[PBE+D3(BJ)] HfSiSe (No. 129): cell volume per atom = 17.6 Å³/atom [lab value: volume 18.27 Å³/atom (diffraction)]